Calculated properties

## orthorhombic PtGeS [Pca2₁, no. 29]
HSE06, with r²SCAN's spin-orbit correction results
calculated band gap in the cell: 1.42 eV

## trigonal Mo₂TeSe₃ [P3m1, no. 156]
HSE06, with r²SCAN's spin-orbit correction results
calculated band gap in the cell: 1.07 eV
experiment: Mo2TeSe3 (alloy, P63/mmc): optical gap 1.42 eV (1 layer, photoluminescence peak)